Computed values

With PET-OMat-S (machine-learned potential), we obtain for WN₂ (space group P6₃/mmc) (-1.2% axial strain in the [0001] direction) a volume of 9.7 Å³ per atom. When unstrained WN2 (R-3m) is measured, the volume is 13.18 Å³/atom (diffraction).

Calculations on Al₇P₃As₄ (space group C2) with DFT-PBE yield a volume of 22.3 Å³ per atom.

With PBE+D3(BJ), we obtain for In₂Ga₂SSe₃ (space group P3m1) a volume of 26.2 Å³ per atom.

With PET-OMat-S (machine-learned potential), we obtain for YbZnS₂ (space group R3̄m) (remark: doubtful: it relaxed to a cell whose proportions differ from the given one's by over 8%) a volume of 20.7 Å³ per atom.

Calculations on Pb4C3Ge (space group P3m1) with rev-vdW-DF2 yield a volume of 22.0 Å³ per atom.

Calculations on WO₂ (space group Pa3̄) with DFT (LDA) yield a volume of 10.0 Å³ per atom. When WO2 (P21/c) is measured, the volume is 11.09 Å³/atom (diffraction).

Calculations on MgLiBi (space group P4/nmm) with RPBE+D3 yield a volume of 23.0 Å³ per atom.

With DFT-PBE, we obtain for HfSnSi2O8 (space group Immm) a volume of 10.3 Å³ per atom.

With DFT-PBEsol, we obtain for ordered Ta₀.₇₅Nb₀.₂₅Co₂ (space group R3m) (without spin polarization) a volume of 12.2 Å³ per atom.

With PET-OMat-S (machine-learned potential), we obtain for ordered CdS₀.₂Te₀.₈ (space group R3m) (-1.6% axial strain in the [112̄0] direction) a volume of 34.0 Å³ per atom.

With PET-MAD-S 1.6 (machine-learned potential), we obtain for La₂Au₃Sb (space group Pmm2) (biaxially strained by +1% in the (001) plane) a volume of 25.8 Å³ per atom.

With DFT (LDA), we obtain for MgGaP₂C₂ (space group Pmm2) a volume of 16.7 Å³ per atom.